Calculated properties

rhombohedral rubidium dibromoiodide (R-3m) was studied in MS1, where its volume equals 41 Å³/atom.

monoclinic Y6Ge3Se2S (C2/m) was studied in hybrid DFT (HSE06), where its volume equals 25 Å³/atom.

HfSiC2 (P63mc) (at 7.5 GPa) was studied in WC, where its volume equals 13 Å³/atom.

tetragonal AuInSn (P42/mmc) was studied in PET-MAD-S 1.6 (machine-learned potential), where its volume equals 25 Å³/atom.

Within DFT (r2SCAN), Zr2CrN (P-3m1) is found to have a volume of 16 Å³/atom.

trigonal Pd2Ga3 (P-3m1) was studied in DFT (r2SCAN), where its volume equals 16 Å³/atom.

TaVTi4Ga2 (I4/mmm) (-2% biaxial strain in the (001) plane) was studied in DFT-PBEsol, where its volume equals 15 Å³/atom.

CaPdNiP2 (I-4m2) was studied in PET-OMat-S (machine-learned potential), where its volume equals 16 Å³/atom.

tetragonal SrCuGe3 (I4mm) was studied in SevenNet-0 (machine-learned potential), where its volume equals 20 Å³/atom.

monoclinic GaPS2Se2 (C2) was studied in PET-OMat-S+D3(BJ) (machine-learned potential), where its volume equals 23 Å³/atom.

Within DFT (r2SCAN), monoclinic BaCaIn2AsP (C2/m) is found to have a volume of 29 Å³/atom.

Within DFT-PBEsol, orthorhombic ordered Ba0.75Sr0.25O (Cmmm) is found to have a volume of 20 Å³/atom.

tetragonal MgV2Ga4 (I4/mmm) was studied in hybrid DFT (HSE06), where its volume equals 15 Å³/atom.

rhombohedral BaCuZnIn (R3m) was studied in hybrid DFT (HSE06), where its volume equals 27 Å³/atom.

monoclinic Sc4AsP2Bi (P2/m) was studied in DFT (r2SCAN), where its volume equals 21 Å³/atom.

tetragonal Rb2MgH4 (I4/mmm) was studied in SevenNet-0 (machine-learned potential), where its volume equals 18 Å³/atom.

Within DFT (r2SCAN), orthorhombic SZO (Imma) is found to have a volume of 14 Å³/atom. When SrZrO3 (Pnma) is measured, the volume is 13.79 Å³/atom (diffraction).

cubic Nb2MoRu (Fm-3m) was studied in MS2, where its volume equals 16 Å³/atom.

tetragonal cadmium silicon phosphide (I-42d) (-1% biaxial strain in the (001) plane) was studied in DFT-PBEsol, where its volume equals 21 Å³/atom.

rhombohedral ZrNb3C3 (R3m) (at 3 GPa) was studied in DFT-PBEsol, where its volume equals 13 Å³/atom.

monoclinic Be2TeO (Cm) was studied in DFT (LDA), where its volume equals 16 Å³/atom.

Within DFT-PBEsol, rhombohedral MgScCuAg3 (R3m) is found to have a volume of 18 Å³/atom.

tetragonal ordered AlAs0.8Sb0.2 (I-4) was studied in PET-OMat-S (machine-learned potential), where its volume equals 25 Å³/atom.

Within DFT (LDA), monoclinic MgHgZn2Te4 (Cm) is found to have a volume of 29 Å³/atom.